Simulation summary

[DFT-PBEsol] hafnium platinum germanide (HfPtGe₂) (Pmn2₁, no. 31), (100) slab, 3.8 Å thick film: ionization energy = 4.22 eV
[DFT-HSE06] germanium dioxide, (001)-oriented film, ca. 9 Å thick, outermost oxygen exchanged for sulfur: electron affinity = 5.03 eV
[DFT-PBE] cadmium mercury zinc sulfide (Cd₂Hg₃Zn₃S₈) (P3m1, no. 156): formation energy = -0.47 eV/atom
[DFT (LDA)] tungsten molybdenum oxide (WMo₃O₁₂) (Cm, no. 8) (remark: doubtful): mean electron effective mass = 0.63 m_e
[DFT-PBE] boron phosphide, two-dimensional crystal: electron affinity = 4.22 eV
[MACE-MPA-0+D3(BJ) (machine-learned potential)] alpha-Si3N4 (P31c), C substituting for N (site 1 of 4), 1 in 16: substitution energy = 2.95 eV
[DFT-r2SCAN] In₄Br₃Cl (Cm, no. 8): mean distance from Br to its 5 nearest neighbours = 3.212 Å, mean distance from Cl to its 5 nearest neighbours = 3.185 Å
[DFT-PBEsol] InGaPAs (Pmm2, no. 25): bulk modulus = 68 GPa
[DFT-PBEsol] CoNi₃Al₄ intermetallic (R3̄m, no. 166): lattice constant a = 4.033 Å, lattice constant c = 19.80 Å
[DFT (LDA)] Ge₃C (R3m, no. 160), neutral antisite germanium on the carbon sublattice, cell size N_atoms = 28: density of states within about 0.4 eV of the Fermi level = 0.114 states/eV per atom
[HSE06@PBE] gallium aluminum nitride (GaAl₃N₄) (P3m1, no. 156), (112̄0) slab, 4.7 Å thick film: calculated band gap = 2.95 eV; vs experiment: Al0.75Ga0.25N (alloy, wurtzite, P63mc): band gap 5.25 eV (film, 300 K, deep-UV photoluminescence)
[PBE+D3(BJ)] (101̄0) wurtzite zinc oxide surface, 5.6 Å thick film: ionization energy = 5.80 eV; vs experiment: ionisation energy 7.82 eV ((10-10) face)